At the HSE06+BSE level, K3H2F in P-3m1 shows a binding energy of the lowest Q = 0 exciton of 1.328 eV, a photon energy of the first optically allowed exciton resonance of 3.789 eV and a n_BSE(589 nm) of 1.803.

At the PET-OMat-S (machine-learned potential) level, Ga2GeTe in I-42d shows a cell volume per atom of 27.8 Å³ per atom.

At the PET-OMat-S (machine-learned potential) level, MgHgSe2 (magnesium mercury selenide) in P-4m2, tetragonal ((001) biaxial strain, ε = +2.4%) (remark: without LO-TO splitting) shows an ω_max(Γ) of 261 cm-1.

At the DFT (r2SCAN) level, MgCu2SiS4 in I-42m, tetragonal ((001) biaxial strain, ε = +0.75%) shows a lowest zone-centre optic mode frequency (negative when imaginary) of 86.54 cm-1, a one-third of the trace of the high-frequency dielectric tensor of 6.052, a long-wavelength refractive index n∞ averaged over polarisation directions of 2.460 and a Δn (ne − no) of 0.073.

According to DFT (r2SCAN), cristobalite-type BAsO4 in I-4 (+1.2% biaxial strain in the (110) plane) has a cell volume per atom of 11.7 Å³ per atom. In the lab, unstrained BAsO4 (I-4) shows a volume of 11.26 Å³/atom (diffraction).

At the HSE06+D3 level, IrSF in P3m1, trigonal (under 4 GPa pressure) shows a relative change in volume ΔV/V0 of -8.094 %.

According to r2SCAN+rVV10, intermetallic CoAlRuCu in I4/mmm, tetragonal (remark: doubtful: the cell and its end members may not have kept one structure) has an energy of mixing ΔE_mix (reference states: CoRu2Cu and CoAl2Cu, both in space group P4/mmm) of -112.6 meV/atom.

At the DFT-LDA level, rocksalt scandium monoselenide ((001) biaxial strain, ε = -2%) shows a cell volume per atom of 18.4 Å³ per atom. As measured, unstrained ScSe (Fm-3m) has a volume of 20.09 Å³/atom (diffraction).

At the PBE0 level, InAl3BAs5 in R3m shows a computed direct band gap of 0.889 eV.

At the WC level, PbZn4SSe4 in I-4m2, tetragonal shows an electron effective mass of 0.51 m0.

At the hybrid DFT (HSE06) level, CsRb2MgCl5 (cesium rubidium magnesium chloride) in Immm, orthorhombic (lattice parameters set to CsRb2MgBr5 values) shows a computed direct band gap of 5.462 eV.

According to DFT (PBEsol), Ca2CdO3 in P-3m1 has a lowest zone-centre optic mode frequency (negative when imaginary) of 107.3 cm-1, a direction-averaged lattice contribution to the thermal conductivity at room temperature of 7.360 W m⁻¹ K⁻¹, a κL perpendicular to c at room temperature of 8.479 W m⁻¹ K⁻¹, a lattice thermal conductivity κL along c at room temperature of 5.123 W m⁻¹ K⁻¹ and a mean κ_lat of the monoisotopic crystal at room temperature of 7.473 W m⁻¹ K⁻¹.

At the DFT (r2SCAN) level, face-centered cubic palladium shows a cell volume per atom of 14.9 Å³ per atom. In experiments on it, the volume is 14.75 Å³/atom (diffraction).

According to vdW-DF-C09, FeAuF6 (iron gold fluoride) in R-3, rhombohedral (remark: doubtful) has a mh* (harmonic average over directions) of 0.936 m0.

According to GAM, Cu2InAlSeS3 in P1, triclinic has a cell volume per atom of 22.0 Å³ per atom.

According to PET-OMat-S (machine-learned potential), calcium orthogermanate in Fddd, orthorhombic has a lowest zone-centre optic mode frequency (negative when imaginary) of 104.1 cm-1, a direction-averaged lattice contribution to the thermal conductivity at room temperature of 5.448 W m⁻¹ K⁻¹ and a mean κ_lat of the monoisotopic crystal at room temperature of 5.493 W m⁻¹ K⁻¹. Experiment gives Ca2GeO4 (cunyite, Pnma) a thermal conductivity of 0.03 W/(cm K), or 3 W/(m K) (298 K, Cr4+-doped laser crystal).

At the DFT (PBEsol) level, GaAl2P3 (gallium aluminum phosphide) in Immm, orthorhombic shows a cell volume per atom of 16.2 Å³ per atom.

At the DFT-LDA level, MgZn4Se3Te2 in R3m (-1% biaxial strain in the (0001) plane) shows a computed electronic band gap of 0.42 eV.

At the hybrid DFT (HSE06) level, MgCdZn2Se4 (magnesium cadmium zinc selenide) in Amm2, orthorhombic shows a computed electronic band gap of 2.27 eV.

According to PET-MAD-S 1.6 (machine-learned potential), Zn2BN2Cl in C2/c, monoclinic has a lowest zone-centre optic mode frequency (negative when imaginary) of 73.81 cm-1.

According to DFT (PBEsol), CuSn2Sb (copper tin antimonide) in R-3m, rhombohedral (remark: without LO-TO splitting) has an ω_max(Γ) of 159 cm-1.

According to hybrid DFT (HSE06), In2BiSe (indium bismuth selenide) in R-3m, rhombohedral has a mean density of states in a window of roughly ±0.2 eV centred on EF of 0.331 states/eV per atom, a mean magnitude of the group velocity on the Fermi surface of 10.61 10⁵ m/s, a G_VRH of 14.13 GPa, an aggregate Young's modulus Y (VRH) of 38.82 GPa, an elastic modulus C11 of 69.00 GPa and an elastic modulus C12 of 40.99 GPa.

At the MACE-MPA-0 (machine-learned potential) level, ZnHg4S4Te in I-4, tetragonal shows an elastic modulus C44 of 21.42 GPa, a ν (Hill average) of 0.349, a polycrystalline longitudinal sound velocity of 2.967 km/s, a polycrystalline transverse sound velocity of 1.430 km/s and a Debye characteristic temperature from elastic data of 159.2 K.

According to MACE-MPA-0 (machine-learned potential), CeIrCoO6 (cerium iridium cobalt oxide) in P312, trigonal has a bulk modulus B of 147 GPa.

At the DFT (PBEsol) level, SiGe3 in I-42d, tetragonal shows a cell volume per atom of 22.0 Å³ per atom.

At the DFT (r2SCAN) level, ZnAl2Se4 in I-42m shows a lowest zone-centre optic mode frequency (negative when imaginary) of 91.97 cm-1, a direction-averaged lattice contribution to the thermal conductivity at room temperature of 9.955 W m⁻¹ K⁻¹, a κL perpendicular to c at room temperature of 10.62 W m⁻¹ K⁻¹, a lattice thermal conductivity κL along c at room temperature of 8.626 W m⁻¹ K⁻¹ and a mean κ_lat of the monoisotopic crystal at room temperature of 10.39 W m⁻¹ K⁻¹.

At the DFT (PBEsol) level, PbHg4Se4Te in I-4m2, tetragonal shows a cell volume per atom of 31.8 Å³ per atom.

At the DFT (r2SCAN) level, Al5P2As3 in Imm2 shows a ΔEf of -0.67 eV/atom.

At the DFT (r2SCAN) level, Ba2YSbO6 in R-3 shows a lowest zone-centre optic mode frequency (negative when imaginary) of 22.43 cm-1.

At the hybrid DFT (HSE06) level, InGaSbAs in Cc, monoclinic shows a computed electronic band gap of 0.51 eV.

According to hybrid DFT (HSE06), Sc4Ta4Sn3Ge (scandium tantalum tin germanide) in I4mm, tetragonal has a mean density of states in a window of roughly ±0.4 eV centred on EF of 0.609 states/eV per atom.

According to hybrid DFT (HSE06), PbSi3Ge8 in P1, triclinic (remark: doubtful) has an electron effective mass of 0.13 m0.